* monoclinic Cu₄Fe₂GeS₈Si (Pm, #6): PBEsol bulk modulus B0 88 GPa
* monoclinic Hg₂Mg₂S₅Zn (Cm, #8): HSE06 bulk modulus B0 62 GPa
* W2Al (I4/mcm): HSE12s bulk modulus B0 264 GPa
* GaBN2 (P-4m2): r2SCAN bulk modulus B0 270 GPa
* Cs2RbIr3S6 (Cm): PET-MAD-S 1.6 (machine-learned potential) bulk modulus B0 72 GPa
* monoclinic Ca₃Cd₂P₄ (C2/m, #12): SevenNet-0 (machine-learned potential) bulk modulus B0 54 GPa
* tetragonal AlGaK₂Te₄ (I4̄2m, #121): LDA bulk modulus B0 25 GPa
* In2Ga3PAs4 (R3m): PET-MAD-S 1.6 (machine-learned potential) bulk modulus B0 61 GPa
* orthorhombic CdPb₃Te₄ (Pmm2, #25): PBEsol bulk modulus B0 39 GPa
* Ni2PdSn (P4/mmm): PBEsol bulk modulus B0 185 GPa
* BaCa3Si8 (R32): HSE06 bulk modulus B0 65 GPa
* 2H-CuGaO2 (P63/mmc): r2SCAN bulk modulus B0 176 GPa [observed: CuGaO2 (delafossite, R-3m): bulk modulus 202 GPa (powder)]